| formula | symmetry | case | theory | atomic volume [Å3/atom] | experiment |
|---|---|---|---|---|---|
| AlGa5As6 | Pmm2 | - | DFT (PBEsol) | 22.7 | - |
| orthorhombic palladium monogermanide | - | -1.5% [001] uniaxial strain | DFT (PBE) | 16.5 | unstrained PdGe (Pnma): volume = 15.75 Å³/atom (diffraction) |
| Zn3SeTe2 | I-4m2 | Imm2-type ordering | Stillinger-Weber (force field) | 26.5 | - |
| LaNbO4 (lanthanum niobate) | P-4m2 | - | MACE-MPA-0 (machine-learned potential) | 12.8 | LaNbO4 (C2/c): volume = 13.85 Å³/atom (diffraction) |